Simulation summary

WC run on K2NiF4-type MoO₄Sr₂, uniaxial strain ε = +1.2% along [110] finished: calculated energy gap = 0.0 eV; vs observed: unstrained MoO4Sr2 (I4/mmm): band gap 0 eV (a metal, no gap)